Simulation summary

Cd2MgS3 (P3m1, No. 156) by PBEsol -> volume 24.0 Å³ per atom
LiLaBi2O7 (I-4m2, No. 119) by LDA -> volume 14.5 Å³ per atom
Hf3CrCo5Ni3 (R3m, No. 160) by PBE -> volume 13.2 Å³ per atom
body-centered cubic molybdenum, at p = 4.5 GPa by r2SCAN -> volume 15.4 Å³ per atom; vs experimental value: Mo (Im-3m) at ambient pressure: volume 15.59 Å³/atom (diffraction)
TiSiN2O (P21) by MACE-MPA-0 (machine-learned potential) -> volume 14.4 Å³ per atom
Zn3Bi2 (Pn-3m) by PBEsol -> volume 26.9 Å³ per atom
ZrTa2C3 (P-3m1) by SevenNet-0 (machine-learned potential) -> volume 11.8 Å³ per atom
HfTi5N6 (C2/m, No. 12), -0.8% strain applied along the [100] axis by PBEsol -> volume 9.7 Å³ per atom
ordered NaTa0.5Nb0.5O3 (C2/c, No. 15) by MACE-MPA-0 (machine-learned potential) -> volume 14.1 Å³ per atom
Pb2SnTiO6 (P4/mmm, No. 123), at p = 4 GPa by PET-OMAD-S (machine-learned potential) -> volume 12.5 Å³ per atom
AgCuS (Cmcm), +1.2% uniaxial strain along [100] by r2SCAN -> volume 18.3 Å³ per atom; vs experimental value: unstrained AgCuS (Cmcm): volume 18.00 Å³/atom (diffraction)
ordered Si1.5Ge0.5C (Cm, No. 8), (001) plane strained biaxially by +1.5% by PET-MAD-S 1.6 (machine-learned potential) -> volume 13.5 Å³ per atom